cubic ThBi (Pm-3m, cubic); r2SCAN+rVV10; volumetric mass density 12.04 g cm⁻³; decomposition energy (negative if stable) 77 meV atom⁻¹; cohesive energy 5.13 eV/atom; electronic density of states at the Fermi level N(EF) 0.55 per eV per atom
orthorhombic CsCuS2 (Cmcm, orthorhombic), temperature: 300; PET-MAD, anharmonic (SCPH), at 300 K, on a structure that the potential relaxed and DFT didn't; MLIP-based SCPH volume V at T = 300 K 35.85 A^3/atom
hexagonal BeNiN (P-6m2, hexagonal); DFT (r2SCAN); calculated energy band gap 0.00 eV
orthorhombic Bi2O2(CN2) (Cmce, orthorhombic); r2SCAN+rVV10; ΔEf -0.57 eV/atom
NaTeO3 (Ima2); DFT (r2SCAN); volumetric mass density 4.19 g cm⁻³; decomposition energy (negative if stable) 98 meV atom⁻¹; cohesive energy 3.70 eV/atom
cubic NaThMnH6 (F-43m, cubic); DFT (r2SCAN); electronic dielectric permittivity εel (r2SCAN meta-GGA) 6.78
hexagonal Ru3RhB6 (P-6m2, hexagonal), compare: mixture; LDA against the same mixture; formation energy with respect to competing phases (LDA) 34 meV atom⁻¹
trigonal ReTcZn (P-3m1, trigonal), spin-unpolarized; DFT (r2SCAN); average volume per atom 14.4 A^3/atom
Y8C3I10 (C2/m); r2SCAN+rVV10, from the Fermi surface; average plasma frequency 1.52 eV
orthorhombic scandium oxide fluoride (ScOF) (Imma, orthorhombic); DFT (r2SCAN); magnetization M 0.00 μ_B/atom
Na2LiPS4 (I-42m); a learned potential, harmonic, on a structure that the potential relaxed and DFT didn't; lowest Γ-point optical phonon frequency from a machine-learned potential (negative if imaginary) 77 cm-1; ML-potential frequency of the top Gamma-point phonon excluding the LO shift 559 cm-1; minimum phonon frequency over cell-doubling q-points with a machine-learned interatomic potential (negative values denote imaginary frequencies) 8 cm-1; largest imaginary phonon frequency from a machine-learning potential (given as negative, 0 if none) 0 cm-1; highest phonon frequency from a machine-learned interatomic potential 591 cm-1; first moment of the normalised phonon DOS from a machine-learned potential 240 cm-1
tetragonal YOTeBr (P4/nmm, tetragonal); r2SCAN+rVV10; volumetric mass density 5.37 g cm⁻³; decomposition energy (negative if stable) 53 meV atom⁻¹; cohesive energy 5.19 eV/atom; electronic density of states at the Fermi level N(EF) 0.10 per eV per atom
hexagonal HfCoGe (P-62m, hexagonal); DFT (r2SCAN); maximum atomic magnetic moment μ_max 1.28 μB; net magnetization 0.00 T; magnitude of the spin polarisation P at the Fermi energy 0.0 %; min(E_non-FM) − EFM -67 meV per magnetic atom
langasite-type barium tantalum gallium silicate; DFT (r2SCAN); average volume per atom 14.3 A^3/atom [experiment: volume = 14.17 Å³/atom (298 K, diffraction)]
tetragonal LiSr2TcO6 (I4/m, tetragonal); DFT (r2SCAN); ΔEf -2.39 eV/atom
orthorhombic PbSnI4 (Pmm2, orthorhombic); a calculation of effective masses (r2SCAN on HSE06+D3's structure, without spin-orbit coupling); absolute VBM offset between spin channels 0.00 eV
Zr2TiVSb2 (P-4m2); DFT (r2SCAN); average volume per atom 20.0 A^3/atom
orthorhombic vanadium hemicarbide (V2C) (Pnnm, orthorhombic); DFT-PBEsol; resistivity of a square wire of width 8 nm at 300 K 46.9 μΩ·cm
Ra2AgBi (Fm-3m); DFT (r2SCAN); calculated energy band gap 0.44 eV
tetragonal KTl(SeH)2 (I4/m, tetragonal); r2SCAN, averaged at 300 K; average hole effective mass 0.85 m_e
rhombohedral NaSbTe2 (R-3m, rhombohedral), temperature: 300, carriers: holes, doping: 19; r2SCAN's bands with HSE06's correction to the gap (with spin-orbit coupling); calculated electronic band gap Eg with SOC included 0.99 eV [experiment: NaSbTe2 (alloy, Fm-3m): band gap = 0.47 eV]
α-bismuth(III) fluoride; G0W0@r2SCAN (with r2SCAN's spin-orbit coupling added); calculated minimum direct band gap (G0W0+SOC) 5.69 eV; calculated difference between the direct and fundamental band gaps (G0W0+SOC) 0.08 eV
triclinic NbS2Br2 (P-1, triclinic); r2SCAN+rVV10; me* 1.48 m_e
trigonal W2Mo3Se2S8 (P3m1, trigonal); r2SCAN+D4; me* 0.67 m_e
cubic CsPd2H (Fd-3m, cubic); DFT-PBEsol; ΔEf -0.16 eV/atom
AgMoO2(AsO4) (Pbca); DFT (r2SCAN); calculated EP at the smallest direct gap 0.01 eV
LiAuI4 (P21/c); r2SCAN+D4; average volume per atom 34.0 A^3/atom [experiment: volume = 33.09 Å³/atom (diffraction)]
trigonal Zr4MoSb (P-3m1, trigonal); DFT (r2SCAN); ΔEf -0.07 eV/atom
trigonal Ca3Mg2Cu2As4 (P-3m1, trigonal), temperature: 300; r2SCAN+rVV10; relative weight of four-phonon processes in the scattering of heat-conducting phonons at 300 K (r2SCAN Boltzmann transport) 6 %; phonon mean free path at 50% cumulative lattice thermal conductivity at 300 K (BTE, r2SCAN) 25.4 nm
orthorhombic GdMgIr2H4 (Amm2, orthorhombic), element: H; a learned potential, harmonic, on a structure that the potential relaxed and DFT didn't; lowest Γ-point optical phonon frequency from a machine-learned potential (negative if imaginary) 98 cm-1; ML-potential frequency of the top Gamma-point phonon excluding the LO shift 1958 cm-1; minimum phonon frequency over cell-doubling q-points with a machine-learned interatomic potential (negative values denote imaginary frequencies) 39 cm-1; largest imaginary phonon frequency from a machine-learning potential (given as negative, 0 if none) 0 cm-1; highest phonon frequency from a machine-learned interatomic potential 1975 cm-1; first moment of the normalised phonon DOS from a machine-learned potential 636 cm-1
KNa(N3)2 (I422); r2SCAN, of the electrons alone, at long wavelengths; optical refractive index 1.604; n_max − n_min 0.253
rhombohedral K3AgCl4 (R3m, rhombohedral); r2SCAN+rVV10; average volume per atom 29.2 A^3/atom